C6H8AgN3O2 (P21): theory against experiment

Volume
- calculated, r2SCAN+rVV10: 9.13 Å³/atom
- experiment: 9.62 Å³/atom (296 K, diffraction)